## hexagonal SnFe3, in the ferromagnetic phase
revPBE results
density of states within about 0.2 eV of the Fermi energy: 0.621 states/eV per atom
near-EF spin polarization: -3.26 %
highest spin moment of any atom: 2.386 μ_B
observed: SnFe3 (D0_19, P63/mmc): ordered moment = 2.27 μB (for Fe, 77 K)

## aluminum antimonate (P3_121), at 6 GPa
PW91 results
computed minimum direct energy gap: 2.571 eV

## rock-salt TaC (Fm-3m)
DFT-r2SCAN results
density of states within about 0.2 eV of the Fermi energy: 0.304 states/eV per atom
Fermi-surface average of vF: 9.945 10⁵ m/s

## WHfLi2O6 (R3), +3% shear deformation between [0001] and [1-100]
DFT-PBE results
remark: doubtful
electron effective mass: 1.19 m_0

## NbLaPb2O6 (Pmm2)
HSE06@PBE results
computed minimum direct energy gap: 3.133 eV

## WMoO5 (I4mm)
DFT-r2SCAN results
density: 4.824 g/cm³
mean distance to the closest neighbouring atom: 1.870 Å
lattice parameter along the a axis: 5.236 Å
lattice parameter c: 9.034 Å
average distance from the Mo site to its 5 nearest neighbors: 1.895 Å

## ordered Zr0.5Ti0.5O2 (Pmma), biaxial ε∥ = -4.5%, (001) plane
PET-MAD-S 1.6 (machine-learned potential) results
atomic volume: 12.5 Å^3/atom

## Pb3Cd2Se5 (C2/m), +2% biaxial strain in the (001) plane
DFT (LDA) results
computed band-gap energy: 0.36 eV

## silver(I) chromate (Cmcm)
DFT-r2SCAN results
atomic volume: 13.8 Å^3/atom
observed: Ag2CrO4 (Pnma): volume = 13.99 Å³/atom (diffraction)

## NbTaLi2O6 (R3), +1.6% uniaxial strain parallel to [0001]
DFT-PBE results
remark: doubtful
electron effective mass: 1.43 m_0

## In3Y2N5 (R-3m)
MACE-MPA-0 (machine-learned potential) results
elastic constant C44: 64.76 GPa
Poisson's ratio from the Hill-averaged bulk and shear moduli: 0.273
polycrystalline longitudinal sound velocity: 5.817 km s⁻¹
speed of sound (shear waves, polycrystal): 3.248 km s⁻¹
Debye temperature ΘD from the average sound velocity: 449.2 K

## TiHfSn2O6 (Amm2)
LAK results
computed minimum direct energy gap: 2.323 eV

## cubic double perovskite BYNO
PET-OMat-S (machine-learned potential) results
atomic volume: 15.6 Å^3/atom
observed: volume = 14.99 Å³/atom (diffraction)

## SnCO4 (I-4), +2.4% biaxial strain in the (001) plane
DFT-PBE results
lowest zone-center optical phonon frequency (negative if imaginary): 152.3 cm^-1
direction-averaged optical dielectric constant: 3.456
isotropically averaged refractive index n(λ → ∞): 1.859
extraordinary minus ordinary refractive index: -0.023

## GaAlO3 (R3c), biaxial ε∥ = +3.6%, (0001) plane
DFT-r2SCAN results
harmonic mean of the directional hole effective masses: 0.941 m_0
strain-induced change in total energy: 38.13 meV/atom
average of the two in-plane principal stresses (tension taken as positive): 17.87 GPa

## Ca2Fe3Ge2 (Pmma)
DFT-PBE results
highest spin moment of any atom: 2.200 μ_B